Crystal & Space group & System & Functional & Result & observed \\
\hline
SnGe3 & R3m & (11-20) surface, 4.2 Å film, hydrogen-capped & GGA-PBEsol & EA 3.28 eV & - \\
TiNbSi4 & F222 & - & PET-OMat-S (machine-learned potential) & formation energy -0.55 eV atom⁻¹ & - \\
MoWCr2Si8 & P-1 & - & MACE-MPA-0 (machine-learned potential) & modulus of rigidity (Hill average) 164.3 GPa; aggregate Young's modulus Y (VRH) 398.6 GPa; maximum zone-centre phonon frequency ω_max of the modelled cell 413.0 1/cm; ΔH_mix relative to WCrSi4 (C2/m) and MoCrSi4 (C2/m) 2.006 meV atom⁻¹; Poisson's ratio (Hill) 0.212; polycrystalline longitudinal sound velocity 8.302 km s⁻¹ & - \\
RuRh & C2/m & (001) face, t_film = 4.6 Å & GGA-PBE & mean nearest-neighbour distance 2.560 Å; z_max − z_min of the slab's atomic positions 3.265 Å; shortest interatomic distance 2.560 Å & - \\
Cd2PI & P3m1 & (11-20) face, t_film = 8.7 Å & PBEsol+D3 & theoretical energy band gap 1.34 eV & - \\
HfNiSi2 & Pmn21 & - & r²SCAN & DOS near E_F (about ±0.2 eV) 0.251 states/eV per atom & - \\
zinc blende GaP & F-43m & (110) face, t_film = 7.7 Å & GGA-PBEsol & ionization potential (IP) 5.35 eV & ionisation energy = 5.98 eV (single crystal, (110) face, 1x1 surface) \\
Nb2SeS3Br4 & Cm & sheet, 1-layer-thick film & MACE-MPA-0+D3(BJ) (machine-learned potential) & cleavage energy 0.37 J m-2 & - \\
zinc blende InP & F-43m & (110) face, t_film = 8.3 Å & GGA-PBE & EA 3.93 eV & electron affinity = 4.4 eV ((110) face, derived from the photoelectric threshold) \\
FeMoPSb & Pm & - & MACE-MPA-0 (machine-learned potential) & K_0 133 GPa & - \\
PtAgCu3 & R3m & (11-20) face, t_film = 5.5 Å & GGA-PBE & mean nearest-neighbour distance 2.517 Å; z_max − z_min of the slab's atomic positions 4.441 Å; shortest interatomic distance 2.432 Å & - \\
ReMoS2Se2 & C2/m & sheet, 1-layer-thick film & PBE+D3(BJ) & formation energy -0.46 eV atom⁻¹ & - \\